Simulation summary

cubic SrSnO₃ (space group Pm3̄m), at 5 GPa by RPBE -> atomic volume 14 Å³/atom [measured: SrSnO3 (Pnma) at ambient pressure: volume = 13.07 Å³/atom (diffraction)]
rock-salt ScN (space group Fm3̄m) by PET-OMAD-S (machine-learned potential) -> atomic volume 11 Å³/atom [measured: volume = 10.94 Å³/atom (diffraction)]
BaSr2Nb3O9 (space group P4/mmm), +1.6% biaxial strain in the (110) plane by DFT-PBEsol -> atomic volume 13 Å³/atom
monoclinic Ga₂Al₄As₃Sb₃ (space group Cm) by DFT-PBEsol -> me* 0.07 mₑ
hexagonal perovskite RbNiCl₃, (0001) in-plane biaxial strain of -3% by hybrid DFT (HSE06) -> total magnetic moment per atom 0.4 μ_B/atom
AgCo3 (space group Pm-3m) by DFT-PBEsol -> electronic density of states near the Fermi level (within about 0.2 eV) 1.191 states/eV per atom, average band velocity magnitude at EF 2.892 10⁵ m/s, spin polarisation of the electronic states near the Fermi level -75.91 %, maximum local spin moment 1.779 μB
quartz-type GaPO₄, +4.5% [11̄00]/[0001] shear strain by MACE-MPA-0+D3(BJ) (machine-learned potential) -> strain-induced change in total energy 3.168 meV atom⁻¹, σ_shear 1.748 GPa
trigonal Cu₂ZnSiSe₄ (space group P3̄m1) by PBE+D3(BJ) -> calculated energy band gap 0.0 eV [measured: Cu2ZnSiSe4 (orthorhombic, wurtzite-derived, Pmn21): band gap = 2.2 eV]
hexagonal ScNbAs₂ (space group P6̄m2), at 5 GPa by SevenNet-0+D3(BJ) (machine-learned potential) -> atomic volume 18 Å³/atom
Ga3NSe3 (space group P-62m), at 1.5 GPa by PBE+D3(BJ) -> atomic volume 25 Å³/atom
orthorhombic ordered W₀.₂₅Mo₀.₇₅Te₂ (space group Imm2), at 4.5 GPa by r²SCAN+rVV10 -> distance from tungsten to the furthest atom in its first coordination sphere 2.705 angstrom, volume change -8.478 %
Li3VO4 (space group Pmn21) by DFT (r2SCAN) -> atomic volume 10 Å³/atom [measured: volume = 10.65 Å³/atom (diffraction)]
rhombohedral ScAl₃O₆ (space group R3), (0001) in-plane biaxial strain of -1% by DFT-PBEsol -> calculated smallest valence-to-conduction band gap at the same k-point 5.353 eV
TiZrO4 (space group Pc) by PBE+U -> me* 1.75 mₑ
tetragonal RhPd (space group P4/mmm), uniaxial ε_[110] = -3.6%, ε⊥ = 0 by MACE-MPA-0 (machine-learned potential) -> wavenumber of the lowest-lying optical phonon at the Brillouin zone centre (negative if imaginary) 141.6 cm-1
PbTiO2Te (space group P4mm) by SevenNet-l3i5 (machine-learned potential) -> wavenumber of the lowest-lying optical phonon at the Brillouin zone centre (negative if imaginary) 53.28 cm-1
monoclinic Rb₄V₂O₅ (space group P2₁/c) by DFT (r2SCAN) -> maximum local spin moment 1.780 μB
monoclinic Ga₆P₂As₃Sb (space group Cm), +6.75% [100]/[010] shear strain by SevenNet-l3i5 (machine-learned potential) -> strain-induced change in total energy 8.847 meV atom⁻¹, σ_shear 1.798 GPa
cubic RuPd (space group Pm3̄m) by SevenNet-0 (machine-learned potential) -> formation energy 0.5 eV/atom
InAgO (space group Pma2), -0.8% uniaxial strain along [010] by rev-vdW-DF2 -> calculated energy band gap 0.0 eV
Ir3CuAl12 (space group Pmm2), at 10 GPa by DFT (r2SCAN) -> electronic density of states near the Fermi level (within about 0.4 eV) 0.216 states/eV per atom
cubic RbF (space group Fm3̄m), at the lattice parameters of CsF by DFT-PBE (remark: without LO-TO splitting) -> top zone-centre optical mode 59 cm-1 [measured: unstrained RbF (NaCl structure, Fm-3m): zone-centre TO phonon = 163 cm⁻¹ (80 K, inelastic neutron scattering)]
tetragonal ordered GaP₀.₂Sb₀.₈ (space group P4/mmm) by r²SCAN+D4 (remark: doubtful) -> electronic density of states near the Fermi level (within about 0.2 eV) 0.447 states/eV per atom
K2NiF4-type Ca2SiO4 (space group I4/mmm), -1% biaxial strain in the (110) plane by DFT-PBEsol -> a 3.560 angstrom, cell length c 11.49 angstrom, calculated density 3.929 g/cm3, ⟨dNN⟩ 1.923 angstrom, smallest first-neighbour distance of calcium 2.261 angstrom, distance from calcium to the furthest atom in its first coordination sphere 2.539 angstrom [measured: unstrained Ca2SiO4 (α_HP, I4/mmm): a = 3.564, c = 11.66 Å; unstrained Ca2SiO4 (β, P21/c): density = 3.2 g/cm³]
B2NP (space group P-6m2) by DFT (LDA) -> mh* (harmonic average over directions) 0.110 mₑ
hexagonal LiZnSb (space group P6₃mc) by HSE06@PBE -> calculated smallest valence-to-conduction band gap at the same k-point 1.086 eV
half-Heusler ScPtSb by DFT-PBEsol -> atomic volume 21 Å³/atom
tetragonal Cd₃BN₃ (space group P4/mmm) by DFT (r2SCAN) -> electronic density of states near the Fermi level (within about 0.2 eV) 0.076 states/eV per atom
monoclinic InBAsSb (space group Pm) by SevenNet-0 (machine-learned potential) -> bulk modulus K 22 GPa
tetragonal Ba₂SrTi₃O₉ (space group P4mm), (001) in-plane biaxial strain of -1.6% by rigid-ion Morse (force field) (remark: doubtful) -> strain-induced change in total energy 4.745 meV atom⁻¹, mean in-plane stress σ∥ (positive = tensile) -3.864 GPa
monoclinic CoPt₃Ge₄ (space group Pm), (001) in-plane biaxial strain of +0.75% by DFT-PBE -> a 5.651 angstrom, unit cell dimension b 3.709 angstrom, cell length c 6.112 angstrom, calculated density 12.12 g/cm3, ⟨dNN⟩ 2.458 angstrom, smallest first-neighbour distance of germanium 2.422 angstrom
orthorhombic BaSrSnTiO₆ (space group Pmm2) by HSEsol -> calculated energy band gap 4.3 eV